Calculated properties

Within r2SCAN+D3(BJ), PtPdSe4 in C2/m (-0.75% biaxial strain in the (100) plane) is found to have a mean atomic volume of 20.2 Å³ per atom.
MnN in I4/mmm was studied in HSE06, where its mean atomic volume equals 9.4 Å³ per atom.
Within r²SCAN, Mg5SSe4 in Immm is found to have a mean atomic volume of 19.9 Å³ per atom.
Within LDA, Hf3C2F in P-3m1 is found to have a mean atomic volume of 12.6 Å³ per atom.
Ca2PtPd in Fm-3m was studied in TPSS, where its mean atomic volume equals 21.1 Å³ per atom.
NbCr2C2 in R-3m was studied in r²SCAN, where its mean atomic volume equals 10.5 Å³ per atom.
Ta2V2WMo in P4mm was studied in LDA, where its mean atomic volume equals 14.9 Å³ per atom.
MoCo2 in Cmcm (at p = 10 GPa) was studied in HISS+SOC, where its mean atomic volume equals 11.4 Å³ per atom.
Within PET-OMAD-S (machine-learned potential), K4IBrCl2F4 in Amm2 is found to have a mean atomic volume of 23.5 Å³ per atom.
Within PBEsol, W2Ni in I4/mcm is found to have a mean atomic volume of 13.9 Å³ per atom.
Within MACE-MPA-0 (machine-learned potential), ZnCdSn2P3As in P1 is found to have a mean atomic volume of 25.4 Å³ per atom.
Within PET-OMat-S (machine-learned potential), Y2S2Se in Immm is found to have a mean atomic volume of 27.8 Å³ per atom.
Within PBEsol, Ca2ThS4 in Cmmm (-1.5% axial strain in the [001] direction) is found to have a mean atomic volume of 26.4 Å³ per atom.
w-BN (-0.5% biaxial strain parallel to (11-20)) was studied in PBEsol, where its mean atomic volume equals 5.8 Å³ per atom. Experimentally, unstrained BN (F-43m) has a volume of 5.91 Å³/atom (diffraction).
SrMg6Al2 in P4/mmm was studied in r²SCAN, where its mean atomic volume equals 24.4 Å³ per atom.
B4N2AsP in Pm was studied in optPBE-vdW, where its mean atomic volume equals 9.3 Å³ per atom.
TaW2MoP4 in P-6m2 was studied in mBEEF, where its mean atomic volume equals 14.4 Å³ per atom.
Within MACE-MPA-0+D3(BJ) (machine-learned potential), Ga3PAs2 in P3m1 (+1.5% axial strain in the [0001] direction) is found to have a mean atomic volume of 22.1 Å³ per atom.
CsClF6 in R-3 was studied in PBEsol (remark: doubtful), where its mean atomic volume equals 17.7 Å³ per atom.
Within rigid-ion Morse (force field), anatase TiO2 in I41/amd (-2% biaxial strain in the (100) plane) is found to have a mean atomic volume of 11.1 Å³ per atom. In the lab, unstrained TiO2 (I41/amd) shows a volume of 11.36 Å³/atom (diffraction).
CdAs2 in I4122 was studied in r²SCAN, where its mean atomic volume equals 25.4 Å³ per atom.
Within HSE06, LiAg3TiSe4 in P-43m is found to have a mean atomic volume of 26.1 Å³ per atom.
Within AM05, Co2AlSi2 in P-3m1 is found to have a mean atomic volume of 12.0 Å³ per atom.
Ag2HPS4 in P1 was studied in PBEsol, where its mean atomic volume equals 18.8 Å³ per atom.